Calculated properties

With r²SCAN, we obtain for hexagonal titanium chromium phosphide TiCrP [P$\bar{6}$2m] a volume of 12.7 Å³/atom. As measured, it has a volume of 12.96 Å³/atom (diffraction). With r²SCAN+U, we obtain for tetragonal chromium titanium tungsten oxide CrTiWO$_{6}$ [P4$_{2}$nm] a volume of 10.6 Å³/atom. Calculations on orthorhombic ytterbium fluoride [Pnma] with r²SCAN yield a volume of 11.8 Å³/atom. Measurements on YbF3 (Pnma) find a volume of 11.68 Å³/atom (diffraction). Calculations on monoclinic cobalt hydroxychloride [C2/m] with r²SCAN+U yield a volume of 10.9 Å³/atom.